With DFT-LDA, we obtain for Pb₂ZnS₃ (Immm) (remark: without LO-TO splitting) a top zone-centre optical mode of 253 cm-1.
With PET-MAD-S 1.6 (machine-learned potential), we obtain for Zr₂Ru₆C (Fm3̄m) a K_0 of 225 GPa.
With DFT-LDA, we obtain for ZrPt₂Se₆ (C2/m) a calculated lowest direct band-gap energy E_dir of 0.528 eV.
Calculations on VTiCN (R3m) with DFT (PBEsol) yield a formation enthalpy of -1.2 eV per atom.
With DD-RSH-CAM, we obtain for CO2 (P42/mnm) a calculated lowest direct band-gap energy E_dir of 12.75 eV.
Calculations on W₂Co₂NiRh (C2) ((001) in-plane biaxial strain of -1.6%) with DFT (PBEsol) yield a N(E) within ~0.2 eV of E_F of 1.044 states/eV per atom, a strain energy per atom of 12.27 meV per atom and a half-trace of the in-plane stress tensor (compression negative) of -10.12 GPa.
Calculations on GeClI (Pnma) with GLLB-SC yield a m_e* of 0.46 mₑ.
With r2SCAN meta-GGA, we obtain for ZrFeCo₄ (F4̄3m) a magnetization M of 1.4 μB/atom.
Calculations on NiSbO₄ (I4₁md) (keeping the NiPO₄ lattice) with DFT (PBEsol) yield a magnetization M of 0.1 μB/atom.
With DFT-LDA, we obtain for CaMgP2Te3Se3 (P1) an average volume per atom of 26 Å³ per atom.
Calculations on ordered Al₀.₈Ga₀.₂Sb (I4̄) with DFT (PBEsol) yield a lowest zone-centre optic mode frequency (negative when imaginary) of 71.42 cm-1.
With PBEsol+SOC, we obtain for K₂NaSmCl₆ (Fm3̄m) a magnetization M of 0.5 μB/atom.
With rev-vdW-DF2, we obtain for ordered CuS₀.₂₅Te₀.₇₅ (P4mm) (keeping the Fe₄STe₃ lattice) a N(E) within ~0.2 eV of E_F of 0.548 states/eV per atom.
With r2SCAN meta-GGA, we obtain for MnRuZnGa (F-43m) (spins parallel) a N(E) within ~0.4 eV of E_F of 0.387 states/eV per atom, a spin polarization near E_F of -28.75 % and a maximum local spin moment of 3.512 μ_B.
Calculations on NbZr₂TiN₂ (Amm2) with PET-OMat-S (machine-learned potential) yield an average volume per atom of 15 Å³ per atom.
In experiments on Ba2In2O5 (Ima2), the optical gap is 2.94 eV (at an unstated temperature, by diffuse reflectance spectroscopy, on a polycrystal). With HSE06 hybrid DFT, we obtain for Ba2In2O5 (Ima2) (+0.5% biaxial strain in the (001) plane) a calculated lowest direct band-gap energy E_dir of 2.161 eV.
Calculations on Lu₃S₄ (C2/m) with DFT (PBEsol) yield a N(E) within ~0.2 eV of E_F of 0.227 states/eV per atom.
With r2SCAN meta-GGA, we obtain for Ta₇Mo (R3̄m) (+3.6% [11̄00] uniaxial strain) an average volume per atom of 18 Å³ per atom.
With evGW0@r2SCAN, we obtain for MgH12TeO9 (R3) a calculated bandgap energy of 7.1 eV.
With HSE06+BSE, we obtain for NaScTe2 (R-3m) a median optical transition energy of 3.758 eV.
With HSEsol, we obtain for C₁₀H₈Br₂F₂N₂Pd (P1̄) (at a pressure of 0.5 GPa) (remark: doubtful) a m_e* of 1.66 mₑ.
Calculations on C₂H₂N₂S₂ (Pbca) (at a pressure of 3 GPa) with r2SCAN+D3(BJ) yield a density of 2.051 g/cm³, a mean nearest-neighbour (NN) spacing of 1.283 angstrom, a distance from hydrogen to the closest atom in its first coordination shell of 1.044 angstrom, a longest center-to-vertex distance in the H coordination polyhedron of 1.080 angstrom and a ΔV/V_0 of -14.84 %.
Calculations on C₈H₅ClN₄ (P1̄) (at a pressure of 3 GPa) with DD-RSH-CAM yield a calculated lowest direct band-gap energy E_dir of 4.709 eV.
With MACE-MPA-0 (machine-learned potential), we obtain for Mn2NiGa3 (P4/mmm) (remark: without LO-TO splitting) a top zone-centre optical mode of 201 cm-1.